Computed values

[PBE] ordered AlAs0.5Sb0.5 [R3m, rhombohedral], H_i^{×} center, 28-atom cell: calculated widest gap near the Fermi level = 0.608 eV, calculated gap between filled and empty levels = 0.000 eV
[r2SCAN] Al2CS [R3m, rhombohedral], As_S center, 14.3% As: calculated widest gap near the Fermi level = 1.447 eV, calculated gap between filled and empty levels = 0.000 eV
[HSE06] ZnSnS3 [R3c, rhombohedral], Zn_Sn^{×} center, 30-atom cell (remark: doubtful): calculated widest gap near the Fermi level = 0.776 eV, net spin moment of the cell = 2 μB, largest spin moment on one atom = 0.198 μB
[HSE06] Mg4HfTiO8 [C2/m, monoclinic], V_O^{×} center (next to 1 Hf and 3 Mg), 28-atom cell: calculated widest gap near the Fermi level = 2.917 eV, calculated gap between filled and empty levels = 0.992 eV
[PBE] Mg5Zn2O7 [C2/m, monoclinic], Cu_Mg center (site 1 of 3), 20% Cu: calculated widest gap near the Fermi level = 1.301 eV, calculated gap between filled and empty levels = 0.022 eV
[AM05] YAl2N3 [Cmc21, orthorhombic], Li_i^{×} center, 36-atom cell: calculated widest gap near the Fermi level = 2.095 eV, calculated gap between filled and empty levels = 0.000 eV
[revPBE] Pb2SSe [R-3m], neutral Pb vacancy, 28-atom cell: calculated widest gap near the Fermi level = 0.617 eV, calculated gap between filled and empty levels = 0.000 eV; vs experiment: undoped PbS0.5Se0.5 (alloy, Fm-3m): band gap = 0.33 eV (300 K)
[PBEsol] CaMg3H8 [Immm, orthorhombic], V_Mg^{×} center (site 2 of 2), 24-atom cell: calculated widest gap near the Fermi level = 1.699 eV, calculated gap between filled and empty levels = 1.699 eV
[r2SCAN] trisodium vanadate (Na3VO4) [I-42m, tetragonal], Ti_V center, 1 in 4: calculated widest gap near the Fermi level = 4.020 eV, calculated gap between filled and empty levels = 0.190 eV
[HSE06@PBE] alpha-cristobalite silicon dioxide: calculated widest gap near the Fermi level = 7.330 eV, calculated gap between filled and empty levels = 7.330 eV; vs experiment: SiO2 (hexagonal, P3121): band gap = 8.9 eV (direct)
[HSE06] MgZn3S4 [P3m1], As substituting for S (site 2 of 4), 6.25% As: calculated widest gap near the Fermi level = 2.578 eV, calculated gap between filled and empty levels = 0.000 eV; vs experiment: Zn0.75Mg0.25S (alloy, P63mc): band gap = 3.95 eV (film, 300 K, optical transmission)
[rSCAN] rock-salt CdS [Fm-3m], In substituting for Cd, 1 in 16: calculated widest gap near the Fermi level = 0.275 eV, calculated gap between filled and empty levels = 0.000 eV; vs experiment: undoped CdS (greenockite, P63mc): band gap = 2.4 eV
[LDA] In2GeSiO7 [Cm, monoclinic], N_O center (site 3 of 5), 1 in 21: calculated widest gap near the Fermi level = 0.802 eV, calculated gap between filled and empty levels = 0.294 eV
[r2SCAN] RbMgBO3 [P63/mmc], Zn substituting for B, 1 in 6: calculated widest gap near the Fermi level = 4.382 eV, calculated gap between filled and empty levels = 0.000 eV
[PBE] SnGeSi4 [P-1], neutral Sn vacancy, 36-atom cell: calculated widest gap near the Fermi level = 0.222 eV, calculated gap between filled and empty levels = 0.000 eV
[PBE] Ga2AlN3 [Cm, monoclinic], V_Ga^{×} center (site 1 of 4), 24-atom cell: calculated widest gap near the Fermi level = 1.583 eV, calculated gap between filled and empty levels = 0.000 eV; vs experiment: Ga2AlN3 (alloy, P63mc): band gap = 4.09 eV (film, photoluminescence peak)
[r2SCAN] Mg2ZnO3 [P-6m2, hexagonal], Cu_Zn center, 1 in 6: calculated widest gap near the Fermi level = 1.078 eV, calculated gap between filled and empty levels = 1.078 eV
[B3LYP] titania (TiO2) [C2221, orthorhombic], H_O center (site 3 of 3), 1 in 24: calculated widest gap near the Fermi level = 4.027 eV, calculated gap between filled and empty levels = 0.916 eV, net spin moment of the cell = 1 μB, largest spin moment on one atom = 0.196 μB; vs experiment: TiO2 (TiO2(B)): band gap = 3.0 eV (n-type)
[HSE06] GeSi5N8 [Pm], neutral N vacancy (site 5 of 8), 28-atom cell: calculated widest gap near the Fermi level = 2.395 eV, calculated gap between filled and empty levels = 0.000 eV
[PBE] Ga3Al5N8 [P3m1]: calculated widest gap near the Fermi level = 3.127 eV, calculated gap between filled and empty levels = 3.127 eV
[PW91] ordered Ga0.75Al0.25P [P3m1, trigonal]: calculated widest gap near the Fermi level = 1.466 eV, calculated gap between filled and empty levels = 1.466 eV
[PBEsol] ordered Sn0.25Ge0.75O2 [Cmmm, orthorhombic], Sn_Ge^{×} center (site 1 of 2), 24-atom cell: calculated widest gap near the Fermi level = 1.445 eV, calculated gap between filled and empty levels = 1.445 eV
[PBE] Cd3SeTe2 [P63mc, hexagonal], V_Se^{×} center, 36-atom cell: calculated widest gap near the Fermi level = 0.565 eV, calculated gap between filled and empty levels = 0.565 eV
[PBE0@PBE] Zr3Ge3N8 [R3], neutral Ge vacancy, 28-atom cell (remark: doubtful): calculated widest gap near the Fermi level = 1.281 eV